Calculated properties

| Compound | Space group | Case | observed | Functional | V/N [Å³/atom] |
|---|---|---|---|---|---|
| InHf3N | Cmcm, #63 | - | - | r2SCAN | 17.7 |
| InLuBa2O5 | Ima2, #46 | without spin polarization | - | r2SCAN+U | 17.5 |
| Hg3AsBr3 | P-3m1, #164 | - | - | r2SCAN+rVV10 | 29.7 |
| NaSi2N3 | Cmc21, #36 | - | volume = 10.59 Å³/atom (293 K, diffraction) | r2SCAN | 10.5 |
| NiAsO3 | R3, #146 | - | - | r2SCAN+U | 10.3 |
| Ga2MoTi3 | P-3m1, #164 | - | - | r2SCAN | 15.5 |
| Ag6NiF12 | R-3 | - | - | r2SCAN | 14.1 |
| delafossite GaAgO2 | R-3m, #166 | - | GaAgO2 (Pna21): volume = 13.59 Å³/atom (293 K, diffraction) | r2SCAN+rVV10 | 11.8 |
| Co4Hf3Si4 | Immm, #71 | - | - | r2SCAN | 13.7 |
| VMg4O5 | R-3m, #166 | - | - | r2SCAN+U | 9.4 |
| Sn2GaCo3 | P6/mmm, #191 | - | - | r2SCAN | 16.3 |
| PbInBa | Pnma, #62 | - | - | r2SCAN | 35.0 |